Simulation summary

CsLuF4 (space group P-3m1)
functional: HSE06
net spin moment: 0.00 μ_B/atom

A15 Nb3Ge (space group Pm-3n)
functional: PBE
mean atomic volume: 17.2 Å³/atom
experimental value: volume 17.25 Å³/atom (diffraction)